revPBE gives a (10-10)-oriented Al2InGaO6 surface (P-3m1) (8.2-Å-thick slab) an electron affinity of 3.91 eV.
DFT-r2SCAN gives a (100)-oriented Hf3Zr2TiN6 surface (C2/m) (9.5-Å-thick slab) a density of states within about 0.2 eV of the Fermi level of 0.433 states/eV per atom.
DFT-PBEsol predicts that the (11-20) surface of CoPdNi (P3m1) (3.9 Å film) has a density of states within about 0.2 eV of the Fermi level of 1.393 states/eV per atom, a spin polarisation near the Fermi level of -73.83 % and a largest spin moment on one atom of 2.009 μB.
r2SCAN+D3(BJ) gives a two-dimensional (2D) nanosheet of beta-ZrNCl (N = 2 layers) a cleavage energy of 0.28 J/m².
WC predicts that a neutral silicon vacancy (VSi) (site 8 of 9) in Si3C (P3m1) (supercell of 36 atoms, under carbon-rich conditions) (remark: doubtful: it includes the strain energy of another functional's geometry) has a formation energy of -0.51 eV.
DFT-r2SCAN predicts that Ni substituting for Cu in Cu2O (Pn-3m) (1 in 16) has a lattice constant a of 4.250 Å, a mean distance from the doped site to its 2 nearest neighbours of 1.862 Å and a change in volume per atom of -0.644 %.
DFT-r2SCAN gives Ti substituting for Sc in Sc2BC2 (I4/mmm) (1 in 10) a lattice constant a of 3.315 Å, a lattice constant c of 10.62 Å, a mean distance from the doped site to its 5 nearest neighbours of 2.245 Å and a change in volume per atom of -2.018 %.
PBE+D3(BJ) gives a two-dimensional (2D) nanosheet of CuClBr (Cm) (N = 2 layers) a density of states within about 0.2 eV of the Fermi level of 0.765 states/eV per atom.
DFT-r2SCAN predicts that TiHf2NbSi4 (Pmmm) has a volume of 16.2 Å³ per atom.
Experimentally, bulk Cd0.5Zn0.5Se (alloy, F-43m) has a band gap of 2.1 eV (experimental value quoted from Adachi's 2009 compilation). HSE06@PBE predicts that a (11-20)-oriented ordered Cd0.5Zn0.5Se surface (R3m) (8.1-Å-thick slab) has a computed band gap of 2.55 eV.
CHGNet 0.3.0 (machine-learned potential) gives a (110)-oriented full-Heusler Ni2MnSn surface (8.4-Å-thick slab) a surface energy of 0.67 J/m².
PET-OMAD-S (machine-learned potential) predicts that a (001)-oriented rock-salt PbTe surface (9.7-Å-thick slab) has a surface energy of 0.25 J/m².